{"formula": "MoNbN2", "sg": "P4/mmm", "xc": "PBE", "average DOS within approximately ±0.2 eV of the Fermi level [states/eV per atom]": 0.661, "mean Fermi speed [10⁵ m/s]": 5.289}
{"formula": "sodium disilicate (Na2Si2O5)", "sg": "Ccc2, No. 37", "case": "+1% isotropic strain within the (001) plane", "xc": "GLLB-SC", "remark": "doubtful", "direction-averaged hole mass mh (harmonic mean) [m_e]": 5.106}
{"formula": "Sb2FeAlO6", "sg": "C2/m, No. 12", "xc": "SevenNet-0 (machine-learned potential)", "remark": "without LO-TO splitting", "highest phonon wavenumber at q = 0 (without LO–TO splitting) [cm⁻¹]": 748}
{"formula": "B3AlP2Sb2", "sg": "Amm2, No. 38", "case": "shear strain of +1.8% between the [100] and [010] directions", "xc": "PET-OMAD-S (machine-learned potential)", "E(ε) − E(0) [meV/atom]": 0.715, "shear stress τ [GPa]": 0.740}
{"formula": "Ga4Se3Te3", "case": "sheet", "xc": "PBE", "formation energy per atom [eV/atom]": -0.32}
{"formula": "HfSnS4", "sg": "P-4m2, No. 115", "case": "pressure: 6 GPa", "xc": "PBE+SOC", "average DOS within approximately ±0.2 eV of the Fermi level [states/eV per atom]": 0.089}
{"formula": "CdHgSSe", "sg": "R3m, No. 160", "xc": "LDA", "formation energy per atom [eV/atom]": -0.47}
{"formula": "CdAs", "sg": "Pbca, No. 61", "case": "+1.6% isotropic strain within the (001) plane", "xc": "PET-OMAD-S (machine-learned potential)", "volume [A^3/atom]": 23.7}
{"formula": "B2 NiMn", "sg": "Pm-3m", "xc": "PBE", "volume [A^3/atom]": 12.4, "experimental value": "volume 13.23 Å³/atom (diffraction)"}
{"formula": "Rb2KVO8", "sg": "I-42m, No. 121", "xc": "r2SCAN", "formation energy per atom [eV/atom]": -1.45}
{"formula": "BiSbS3", "sg": "R3m, No. 160", "xc": "PBE+D3(BJ)", "volume [A^3/atom]": 24.5}
{"formula": "InAlN2", "sg": "P3m1", "xc": "PBEsol", "B0 [GPa]": 162}
{"formula": "BaPbSn2O6", "sg": "Amm2", "case": "-1.6% biaxial strain in the (001) plane", "xc": "rev-vdW-DF2", "theoretical minimum vertical band gap [eV]": 1.687}
{"formula": "IrPdNi2Si4", "sg": "Pm, No. 6", "xc": "PBE", "remark": "doubtful: it includes the strain energy of another functional's geometry", "formation energy per atom [eV/atom]": -0.54}
{"formula": "SnWTe4", "sg": "P-6m2, No. 187", "case": "-3% isotropic strain within the (0001) plane", "xc": "rev-vdW-DF2", "unit cell dimension a [Å]": 3.515, "lattice constant c [Å]": 15.24, "mass density [g/cm3]": 8.280, "⟨dNN⟩ [Å]": 2.950, "minimum distance from W to its nearest neighbors [Å]": 2.738, "longest W–X distance (X = first-shell neighbor) [Å]": 2.738}
{"formula": "Ba2ZrTiO6", "sg": "P4/mmm, No. 123", "case": "pressure: 8 GPa", "xc": "PBEsol", "theoretical minimum vertical band gap [eV]": 2.469}
{"formula": "HfNbO4", "sg": "P-4m2", "case": "-3.6% uniaxial strain along [110], other dimensions held", "xc": "PBE", "theoretical Eg [eV]": 0.00}
{"formula": "LaYRu6Sn4", "sg": "P6/mmm, No. 191", "xc": "PBE", "average DOS within approximately ±0.4 eV of the Fermi level [states/eV per atom]": 1.082, "spin polarisation of the electronic states near the Fermi level [%]": -13.53, "maximum spin magnetic moment on a single atom [μ_B]": 0.371}
{"formula": "La4ZrSi2O12", "sg": "R-3, No. 148", "case": "-0.8% isotropic strain within the (0001) plane", "xc": "PBEsol", "volume [A^3/atom]": 11.5}
{"formula": "BiRuFe2O6", "sg": "R3, No. 146", "case": "pressure: 5 GPa", "xc": "r2SCAN", "remark": "not the ground state", "average DOS within approximately ±0.2 eV of the Fermi level [states/eV per atom]": 0.528, "spin polarisation of the electronic states near the Fermi level [%]": -68.23, "maximum spin magnetic moment on a single atom [μ_B]": 3.796}
{"formula": "beta-silicon nitride", "case": "+1.6% isotropic strain within the (0001) plane", "xc": "HSE06", "theoretical Eg [eV]": 5.81, "experimental value": "unstrained Si3N4 (amorphous): band gap 5.0 eV (298 K)"}
{"formula": "Tl2MgZnH6", "sg": "Fm-3m", "case": "+2.4% biaxial strain in the (110) plane", "xc": "PET-MAD-S 1.6 (machine-learned potential)", "E(ε) − E(0) [meV/atom]": 4.223, "average of the two in-plane principal stresses (tension taken as positive) [GPa]": 2.156}
{"formula": "InBAsSb", "sg": "Pmm2", "xc": "AM05", "average DOS within approximately ±0.2 eV of the Fermi level [states/eV per atom]": 0.461, "mean Fermi speed [10⁵ m/s]": 6.820}
{"formula": "VSnSe4", "case": "two-dimensional crystal, uniaxial Δa/a0 = +2% at fixed transverse dimensions, with a the shortest lattice vector", "xc": "PBEsol", "remark": "doubtful", "spin polarisation of the electronic states near the Fermi level [%]": 48.87, "maximum spin magnetic moment on a single atom [μ_B]": 0.803}
{"formula": "Zr2Ag", "sg": "I4/mmm, No. 139", "xc": "PBEsol", "formation energy per atom [eV/atom]": -0.13}
{"formula": "AlBN2", "sg": "P-4m2, No. 115", "case": "+1% isotropic strain within the (110) plane", "xc": "PBEsol", "effective mass of electrons [m_e]": 0.42}
{"formula": "AgBiCl4", "case": "two-dimensional crystal, uniaxial strain εxx = +1%, x ∥ shortest lattice vector", "xc": "PBE", "conduction band minimum below the vacuum level [eV]": 4.88}
{"formula": "Pb2HfZrO6", "sg": "P4/mmm, No. 123", "xc": "SevenNet-l3i5 (machine-learned potential)", "remark": "without LO-TO splitting", "highest phonon wavenumber at q = 0 (without LO–TO splitting) [cm⁻¹]": 721}
{"formula": "InGa3P4", "sg": "R3m", "case": "+3% biaxial strain in the (0001) plane", "xc": "GW (G₀W₀@PBE)", "theoretical minimum vertical band gap [eV]": 1.388}
{"formula": "spinel ZnIn2O4", "sg": "Fd-3m", "xc": "PBEsol", "effective mass of electrons [m_e]": 0.16}
{"formula": "ZrNbF6", "sg": "Fm-3m, No. 225", "case": "+3% isotropic strain within the (001) plane", "xc": "PBEsol", "theoretical Eg [eV]": 0.00}
{"formula": "InGaN2", "sg": "P3m1, No. 156", "case": "uniaxial strain ε = -1% along [11-20]", "xc": "GW (G₀W₀@PBE)", "theoretical minimum vertical band gap [eV]": 0.843, "experimental value": "In0.5Ga0.5N (alloy, wurtzite, P63mc): band gap 1.75 eV (film, 295 K, optical absorption)"}